First-principles data

optB88-vdW predicts that trigonal ordered W<sub>0.5</sub>Mo<sub>0.5</sub>S<sub>0.75</sub>Se<sub>1.25</sub> [No. 156] has a calculated E<sub>g</sub> of 0.34 eV.

r2SCAN gives β-NOTa (ε_[001] = -2.4%, uniaxial) a cell length a of 4.996 angstrom, a unit-cell edge length b of 5.080 angstrom, a c lattice constant of 5.071 angstrom, a ρ<sub>calc</sub> of 11.04 g/cm³, an average distance from each atom to its closest neighbor of 2.032 angstrom and a minimum first-shell distance around Ta of 2.022 angstrom. As measured, NOTa (baddeleyite (monoclinic), P21/c) has a = 4.967, b = 5.035, c = 5.183 Å (300 K, powder XRD, on the paper's own axes).